DFT results

- CdGePSb (No. 24): PET-OMat-S (machine-learned potential) softest optical mode frequency at q = 0 (negative if unstable) 43.07 cm^-1
- 1T-TiS2 (P-3m1): rSCAN (remark: doubtful: it includes the strain energy of another functional's geometry) formation enthalpy -1.52 eV/atom; vs observed: formation enthalpy = -426.9 kJ/mol (powder, combustion calorimetry)